{"compound": "Cd₄ZnSeS₄", "space_group": "Cm, monoclinic", "system": "uniaxial strain ε = +2.4% along [010]", "method": "PBEsol", "volume per atom [Å3/atom]": 24}
{"compound": "GeSi₄C₅", "space_group": "I4̄m2, tetragonal", "system": "biaxially strained by +0.8% in the (001) plane", "method": "GFN1-xTB (tight binding)", "total energy per atom referenced to zero strain [meV/atom]": 1.521, "average in-plane normal stress (+ tensile, − compressive) [GPa]": 2.643}
{"compound": "gallium aluminum nitride (GaAlN₂)", "space_group": "Pmn2₁, orthorhombic", "method": "PBE0@PBE", "calculated energy gap [eV]": 5.0}
{"compound": "Na₂Be₂AsSb", "space_group": "P6̄m2, hexagonal", "method": "LDA", "calculated energy gap [eV]": 0.8}
{"compound": "cadmium bismuth tantalum oxide (Cd₂BiTaO₆)", "space_group": "R3̄, rhombohedral", "system": "biaxially strained by -3% in the (0001) plane", "method": "HSE06@PBE", "calculated smallest valence-to-conduction band gap at the same k-point [eV]": 3.262}
{"compound": "hafnium titanium vanadium oxide (Hf₂TiVO₈)", "space_group": "Cm, monoclinic", "system": "biaxially strained by -2% in the (100) plane", "method": "PBEsol", "volume per atom [Å3/atom]": 13}
{"compound": "Ga₄Se₃S", "space_group": "P3m1, trigonal", "method": "GW (G0W0@PBE)", "calculated energy gap [eV]": 1.8}
{"compound": "Au", "space_group": "Fm-3m", "method": "r²SCAN", "density of electronic states g(E) within roughly 0.2 eV on either side of the Fermi level [states/eV per atom]": 0.271, "avg. Fermi velocity v_F [10⁵ m/s]": 14.22, "G_VRH [GPa]": 18.79, "Hill-averaged Young's modulus [GPa]": 54.18, "C11 [GPa]": 170.0, "C12 [GPa]": 147.7, "lab value": "shear modulus = 28 GPa (fcc, polycrystal), Young's modulus = 77 GPa (298 K, commercially pure), C11 = 189 GPa (fcc), C12 = 157 GPa (fcc, single crystal, 298 K)"}
{"compound": "lithium vanadium fluoride (LiVF₃)", "space_group": "P6₃/mmc, hexagonal", "method": "HSE06", "remark": "not the ground state", "calculated energy gap [eV]": 2.5}
{"compound": "sphalerite (ZnS)", "method": "PBEsol", "energy relative to the P3m1 phase [meV/atom]": -0.69}
{"compound": "PbBi2ZrO6", "space_group": "R32", "system": "at 6 GPa", "method": "r²SCAN", "volume per atom [Å3/atom]": 15}
{"compound": "magnesium lead sulfide (MgPbS₂)", "space_group": "Pmmn, orthorhombic", "method": "PBEsol", "a-axis lattice constant [angstrom]": 3.840, "b [angstrom]": 5.691, "cell length c [angstrom]": 7.958, "calculated density [g/cm3]": 5.645, "mean nearest-neighbour (NN) spacing [angstrom]": 2.657}
{"compound": "wurtzite GaP", "space_group": "P63mc", "method": "PBEsol", "calculated density [g/cm3]": 4.164, "mean nearest-neighbour (NN) spacing [angstrom]": 2.351, "a-axis lattice constant [angstrom]": 3.832, "cell length c [angstrom]": 6.315, "⟨d⟩ from the Ga site to its 4 NNs [angstrom]": 2.354, "lab value": "GaP (P63mc): a = 3.842, c = 6.335 Å (nanostructure, synchrotron X-ray diffraction); GaP (zinc blende, F-43m): density = 4.138 g/cm³"}
{"compound": "Ba2ZrTiO6", "space_group": "Pmm2", "system": "at 4 GPa", "method": "PBEsol", "CBM effective mass [m_e]": 1.25}
{"compound": "KCsClI", "space_group": "P4/mmm", "method": "PBEsol+D3", "volume per atom [Å3/atom]": 44}
{"compound": "Be₃ZnO₃Se", "space_group": "Pm, monoclinic", "method": "PBEsol", "minimum distance from Se to its nearest neighbors [angstrom]": 2.165, "distance from Se to its farthest first-shell neighbor [angstrom]": 2.716}
{"compound": "galena (PbS)", "space_group": "Fm3̄m, cubic", "system": "uniaxial strain ε = +2.4% along [001]", "method": "PBEsol", "calculated smallest valence-to-conduction band gap at the same k-point [eV]": 0.262, "lab value": "unstrained PbS (rocksalt, Fm-3m): smallest direct gap = 0.41 eV (300 K, direct)"}
{"compound": "Sn₂GeSi₃N₈", "space_group": "Pm, monoclinic", "method": "r²SCAN", "a-axis lattice constant [angstrom]": 7.885, "b [angstrom]": 3.097, "cell length c [angstrom]": 7.951, "calculated density [g/cm3]": 4.850, "mean nearest-neighbour (NN) spacing [angstrom]": 1.809, "lattice angle β of the conventional cell [degrees]": 116.7}
{"compound": "sodium manganese oxide (Na₅MnO₅)", "space_group": "C2/c, monoclinic", "system": "spin-unpolarized", "method": "HSE06", "remark": "doubtful: it includes the strain energy of another functional's geometry", "E − E_FM (FM-initialized reference) [meV per Mn atom]": 1856}
{"compound": "V3Mn2Ga6", "space_group": "Pmmn", "method": "PBE", "a-axis lattice constant [angstrom]": 5.153, "b [angstrom]": 8.377, "cell length c [angstrom]": 7.361}
{"compound": "Mo₂SSe₂Te", "space_group": "Pm, monoclinic", "method": "rev-vdW-DF2", "remark": "doubtful", "CBM effective mass [m_e]": 0.63}
{"compound": "NbSi₂CGe₂", "space_group": "P3m1, trigonal", "method": "PW91", "density of electronic states g(E) within roughly 0.2 eV on either side of the Fermi level [states/eV per atom]": 0.395}
{"compound": "SnSiO₄", "space_group": "Cmmm, orthorhombic", "method": "PW91", "volume per atom [Å3/atom]": 10}
{"compound": "tantalum molybdenum nitride (TaMo₅N₆)", "space_group": "C2/m, monoclinic", "system": "biaxially strained by +3% in the (001) plane", "method": "LDA", "distance from N to its farthest first-shell neighbor [angstrom]": 2.216, "out-of-plane strain ε_⊥ for the (001) orientation [%]": -1.586}
{"compound": "Ag-Al compound AgAl₃", "space_group": "C2/m, monoclinic", "system": "biaxially strained by -1.6% in the (001) plane", "method": "LDA", "remark": "doubtful: the k-mesh, or the interpolation on it, may be too coarse", "density of electronic states g(E) within roughly 0.2 eV on either side of the Fermi level [states/eV per atom]": 0.318}
{"compound": "bismuth tantalum oxide (BiTaO₄)", "space_group": "Cmmm, orthorhombic", "method": "RPBE", "remark": "doubtful: it includes the strain energy of another functional's geometry", "E_form [eV per atom]": -1.9}
{"compound": "Sr-Ni-Ag compound SrNi₂Ag₃", "space_group": "P6/mmm, hexagonal", "system": "biaxially strained by +1% in the (0001) plane", "method": "LDA", "calculated energy gap [eV]": 0.0}
{"compound": "Fe-Co-Ni compound FeCo₂Ni", "space_group": "P4/mmm, tetragonal", "system": "uniaxial strain ε = +1% along [100]", "method": "LDA", "spin polarisation of the electronic states near the Fermi level [%]": -27.79, "max. atomic spin moment m_s [μB]": 2.390, "total energy per atom referenced to zero strain [meV/atom]": 0.534, "uniaxial stress (+ tensile, − compressive) [GPa]": 1.737}
{"compound": "Na-Au compound Na₃Au", "space_group": "Fm3̄m, cubic", "method": "PET-OMat-S (machine-learned potential)", "volume per atom [Å3/atom]": 25}
{"compound": "zirconium titanium oxide (ZrTiO₄)", "space_group": "P4̄m2, tetragonal", "system": "pressurized to 20 GPa", "method": "r²SCAN", "remark": "doubtful", "CBM effective mass [m_e]": 1.04}
{"compound": "scandium indium aluminum nitride (Sc₂In₂AlN₅)", "space_group": "I4mm, tetragonal", "system": "uniaxial strain ε = +1.6% along [001]", "method": "PBE", "volume per atom [Å3/atom]": 12}
{"compound": "SnSi3C4", "space_group": "P-43m", "system": "-0.5% uniaxial strain along [111]", "method": "GW (G0W0@PBE)", "calculated energy gap [eV]": 2.4}